Mo₄CrSi₃ [I4/mcm], +0.5% biaxial strain in the (100) plane
functional: r²SCAN
volume per atom: 13.8 A^3/atom

Cr4CP3 [C2]
functional: PBEsol
volume per atom: 10.7 A^3/atom

rutile-type SiO₂
functional: MACE-MPA-0 (machine-learned potential)
volume per atom: 8.1 A^3/atom
experiment: volume = 7.76 Å³/atom (diffraction)

Fe₃InSn₂ [P6/mmm]
functional: MACE-MPA-0 (machine-learned potential)
volume per atom: 18.1 A^3/atom

Zr2Co3Ni [R-3m], +0.75% biaxial strain in the (10-10) plane
functional: PET-OMAD-S (machine-learned potential)
volume per atom: 13.3 A^3/atom

cubic perovskite SrNiO₃
functional: PBEsol
volume per atom: 10.8 A^3/atom

Ti₈Ir [I4/mmm], at 12 GPa
functional: SOGGA11
volume per atom: 15.9 A^3/atom

Ti₃Mo₄ [I4/mmm]
functional: PBEsol
volume per atom: 15.5 A^3/atom

FeNi₄Zn₂Sn [P4/mmm]
functional: r²SCAN
remark: not the ground state; doubtful
volume per atom: 12.5 A^3/atom

Cd₄MgBeSe₄Te₂ [Pmm2], at 3 GPa
functional: r²SCAN
volume per atom: 26.9 A^3/atom

Ti₄SnC₂Se [P-6m2], at 10 GPa
functional: PBEsol
volume per atom: 13.1 A^3/atom

ZrPd₅Zn [P4/mmm]
functional: r²SCAN
volume per atom: 16.1 A^3/atom

Ti₂WMoCo₈ [P3m1], at 6 GPa
functional: MACE-MPA-0 (machine-learned potential)
volume per atom: 11.9 A^3/atom

Pb₂FeNbO₆ [Fm-3m], +0.8% uniaxial strain along [110]
functional: PET-OMat-S (machine-learned potential)
remark: not the ground state
volume per atom: 12.8 A^3/atom

3R-TaSe2 [R3m], at 6 GPa
functional: rVV10
volume per atom: 20.7 A^3/atom
experiment: TaSe2 (P63/mmc) at ambient pressure: volume = 21.58 Å³/atom (diffraction)

PbHgSe₂ [P4/mmm]
functional: MS-B86bl
volume per atom: 26.6 A^3/atom

Ag₂GeS₃ [Cc], +1.5% biaxial strain in the (001) plane
functional: PBEsol
volume per atom: 21.9 A^3/atom
experiment: unstrained Ag2GeS3 (Cmc21): volume = 22.06 Å³/atom (diffraction)

Ta4TiAl3 [Fmmm]
functional: SevenNet-l3i5 (machine-learned potential)
volume per atom: 17.1 A^3/atom

anosovite-type Ta₃N₅, +0.5% biaxial strain in the (100) plane
functional: r²SCAN
volume per atom: 12.9 A^3/atom
experiment: unstrained Ta3N5 (Cmcm): volume = 12.82 Å³/atom (diffraction)

MgCdY₆In₄ [P4/mmm]
functional: PBEsol
volume per atom: 25.5 A^3/atom

TiSe₂ [P6₃/mmc]
functional: r2SCAN+rVV10
volume per atom: 22.3 A^3/atom
experiment: TiSe2 (P-3m1): volume = 21.60 Å³/atom (diffraction)

Ir₃RuO₈ [R-3]
functional: PBEsol
volume per atom: 9.6 A^3/atom

fluorite-type AuGa₂
functional: AM05
volume per atom: 18.7 A^3/atom
experiment: volume = 18.57 Å³/atom (diffraction)

C₁₆H₄Cl₄N₄ [P-1]
functional: r2SCAN+D3(BJ)
volume per atom: 12.5 A^3/atom
experiment: volume = 12.89 Å³/atom (296 K, diffraction)